Computed values

At the PBE level, GaAlIn2As4 (space group Pm) (+1.5% biaxial strain in the (010) plane) shows a strain energy of 3.619 meV atom⁻¹ and an average in-plane normal stress (+ tensile, − compressive) of 1.601 GPa. At the PET-OMat-S (machine-learned potential) level, Bi2SrBa3 (space group Immm) (+0.75% biaxial strain in the (010) plane) shows a strain energy of 0.704 meV atom⁻¹ and an average in-plane normal stress (+ tensile, − compressive) of 0.326 GPa. At the PBEsol level, an isolated sheet of TiMoS4 shows a workfunction of 6.1 eV. According to PBEsol, STO (SrTiO3) (space group P4mm) has a density of 5.146 g/cc, a unit-cell parameter a of 3.894 Å and a ⟨d⟩ from the Sr site to its 8 NNs of 2.736 Å. Experimentally, SrTiO3 (isometric, Pm-3m) has a density of 5.13 g/cm³ (single crystal). At the PBEsol level, TiHfPb2O6 (space group Fm-3m) (+1.2% uniaxial strain along [110]) shows a computed smallest valence-to-conduction band gap at the same k-point of 2.377 eV. According to AM05, Ta2AgNaO6 (space group R3) (at 2 GPa) has a harmonic average of the effective mass of holes over crystal directions of 1.987 m_e. According to PBE, NaInO (space group P4/mmm) (+1.5% biaxial strain in the (001) plane) has a strain component in the direction normal to (001) of -0.267 %. According to PBEsol, CoCdMg4O6 (space group P-3m1) has an E_form of -2.1 eV/atom. According to r2SCAN+D3(BJ), β-copper iodide (space group P-3m1) has a unit-cell parameter a of 4.096 Å, a unit-cell parameter c of 7.193 Å, a density of 6.051 g/cc, an avg. NN distance rNN of 2.576 Å and a minimum pair distance r_min around Cu sites of 2.576 Å. Experimentally, CuI (P-3m1) has a = 4.15 Å (nanostructure, high-resolution TEM and selected-area electron diffraction). Experimentally, CuI (cubic, F-43m) has a density of 5.67 g/cm³ (298 K). At the PET-OMAD-S (machine-learned potential) level, GeSi2 (space group Cm) (-1% uniaxial strain along [010]) shows a strain energy of 0.817 meV atom⁻¹ and a longitudinal stress in uniaxial tension (+) or compression (−) of -1.264 GPa. According to r2SCAN, sylvanite (AgAuTe4) has a V/N of 29 Å3/atom. In the lab, it shows a volume of 27.76 Å³/atom (diffraction). At the PBEsol level, digallium pentatelluride (Ga2Te5) (space group I4/m) shows a GH of 19.89 GPa, a Young's modulus (Voigt–Reuss–Hill average) of 46.16 GPa, an elastic stiffness c11 of 49.73 GPa, an elastic stiffness c12 of 1.84 GPa and an elastic stiffness c13 of 9.68 GPa. According to MACE-MPA-0 (machine-learned potential), SnVS4 (space group P-3m1) (remark: doubtful: it includes the strain energy of another functional's geometry) has an E_form of -0.5 eV/atom. According to r2SCAN, AlGa2PAs2 (space group Imm2) (remark: doubtful: it includes the strain energy of another functional's geometry) has an E_form of -0.5 eV/atom. At the PET-MAD-S 1.6 (machine-learned potential) level, TaWMo2C4 (space group P-6m2) shows a K0 of 262 GPa. At the PET-OMat-S (machine-learned potential) level, CoAlRuTa (space group Pmmm) shows a V/N of 14 Å3/atom.